Calculated properties

Co<sub>2</sub>NiAl (I4/mmm, No. 139) (+1.5% shear deformation between [100] and [001]) was studied in PET-OMat-S (machine-learned potential), where its energy relative to the unstrained cell equals 0.983 meV/atom and its shear stress equals 1.838 GPa.
ordered Sc<sub>0.5</sub>In<sub>0.5</sub>N (P3m1, No. 156) was studied in GGA-PBE, where its electron effective mass equals 0.20 m_e.
Experimentally, unstrained TiO2 (P42/mnm) has a volume of 10.41 Å³/atom (diffraction). Within GFN1-xTB (tight binding), rutile TiO<sub>2</sub> (P4<sub>2</sub>/mnm, No. 136) (biaxially strained by +3.6% in the (001) plane) is found to have a volume of 9.8 Å³/atom.
Hf6CN3 (Pm) was studied in PET-OMAD-S (machine-learned potential), where its volume equals 13.8 Å³/atom.
RhCu (P-6m2) was studied in LDA, where its magnetic moment equals 0.08 μB/atom.
Within rSCAN, CsPbCl2Br (P4/mmm) (+2.4% biaxial strain in the (100) plane) is found to have an energy relative to the unstrained cell of 7.389 meV/atom and a mean in-plane stress, positive in tension of 1.276 GPa.
thortveitite-type In<sub>2</sub>Si<sub>2</sub>O<sub>7</sub> (+2.25% biaxial strain in (100), no Poisson relaxation) was studied in GGA-PBE, where its calculated band gap equals 2.28 eV.
When YAlO3 (perovskite, Pnma) is measured, the density is 5.37 g/cm³ (single crystal). YAlO<sub>3</sub> (R32, No. 155) was studied in GGA-PBEsol, where its density equals 4.811 g/cm³, its mean distance to the nearest neighbour equals 2.007 Å, its lattice constant a equals 5.335 Å, its lattice constant c equals 13.77 Å and its mean distance from the Y site to its 6 nearest neighbours equals 2.257 Å.